## alpha-quartz GeO2
DFT (LDA) results
remark: without LO-TO splitting
highest-frequency Γ mode without LO–TO splitting: 919 1/cm
expt.: highest zone-centre phonon = 960 cm⁻¹ (Raman)

## HfPdAuIn (space group Imm2, no. 44)
r²SCAN+SOC results
volume: 18.2 Å^3/atom